Simulation summary

| crystal | space group | case | functional | remark | volume [A^3/atom] | experimental value |
|---|---|---|---|---|---|---|
| SbRuF6 | R-3 | - | r2SCAN meta-GGA | - | 14.8 | - |
| Rh5Ag intermetallic | P4/mmm | at 4 GPa | DFT (PBEsol) | - | 13.8 | - |
| LaHI2 | R3m | - | PET-MAD-S 1.6+D3(BJ) (machine-learned potential) | - | 30.0 | - |
| ZnGaAlSO3 | P1 | - | HISS | - | 14.1 | - |
| TiRh7 | Fm-3m | +1% biaxial strain in the (001) plane | r2SCAN meta-GGA | - | 14.0 | - |
| CdZn3SeTe3 | Amm2 | +1% biaxial strain in the (010) plane | PET-OMAD-S (machine-learned potential) | - | 28.3 | - |
| In3Al2P3As2 | R3m | at 6 GPa | MS0 | - | 23.0 | - |
| CoAl2Cu intermetallic | P4/mmm | - | PET-OMat-S (machine-learned potential) | - | 12.4 | - |
| yttrium oxide (Y4O) | Pm-3m | - | r2SCAN meta-GGA | - | 24.5 | - |
| rubidium potassium lithium selenide (RbKLi2Se2) | P4mm | -3% biaxial strain in the (110) plane | r2SCAN+D3(BJ) | - | 23.6 | - |
| yttrium silver silicide (Y2AgSi) | Fm-3m | - | DFT-LDA | - | 21.2 | - |
| cadmium tin zinc telluride (CdSnZn2Te4) | I-4 | +1.5% uniaxial strain along [001] | r2SCAN meta-GGA | - | 34.2 | - |
| ZnGeS2 | P3m1 | - | rev-vdW-DF2 | - | 20.5 | - |
| Sn2Ge2S2TeSe | Pm | - | vdW-DF3-opt1 | - | 24.6 | - |
| ordered Si2.5Ge1.5C | R3m | at 4 GPa | DFT-LDA | - | 15.3 | - |
| calcium lanthanum selenide (CaLa2Se3) | P-3m1 | - | MS0 | - | 27.8 | - |
| KAlSiO4 | I-4 | - | DFT (PBEsol) | - | 15.4 | KAlSiO4 (P63): volume 14.32 Å³/atom (diffraction) |
| CoNi3Te4O4 | I4mm | - | r2SCAN meta-GGA | doubtful | 18.1 | - |
| Y2Se2Te | P-3m1 | - | HSE06 hybrid DFT | - | 28.8 | - |
| tetragonal CHN | - | - | PET-OMAD-S+D3(BJ) (machine-learned potential) | - | 12.2 | - |
| Ta2Co3Cu intermetallic | R-3m | - | EAM (force field) | - | 13.1 | - |
| YCu2Ga2 intermetallic | I4/mmm | - | MACE-MPA-0 (machine-learned potential) | - | 17.4 | - |
| lithium rhodium germanide (LiRh2Ge) | Fm-3m | - | r2SCAN+rVV10 | - | 12.5 | - |
| Ti2CuZn intermetallic | I4/mmm | - | PET-OMat-S (machine-learned potential) | - | 15.0 | - |